Computed values

3R-MoSe2 in R3m by GFN1-xTB (tight binding) (remark: doubtful: it relaxed to a cell whose proportions differ from the given one's by over 8%; without LO-TO splitting) -> highest zone-center phonon frequency 290 cm⁻¹ [measured: MoSe2 (monolayer, P63/mmc): highest zone-centre phonon 355.1 cm⁻¹ (monolayer, 4 K, near-resonant Raman)]
ScZrN2 in P4/mmm, -1% uniaxial strain along [110] by HISS (remark: without LO-TO splitting) -> highest zone-center phonon frequency 563 cm⁻¹
ordered Mg0.6Zn0.4O in C2/m, +1.5% biaxial (010) strain at constant perpendicular cell length by MACE-MPA-0 (machine-learned potential) (remark: without LO-TO splitting) -> highest zone-center phonon frequency 507 cm⁻¹
ZrSnSe2Te2 in C2/m by PET-MAD-S 1.6 (machine-learned potential) (remark: without LO-TO splitting) -> highest zone-center phonon frequency 227 cm⁻¹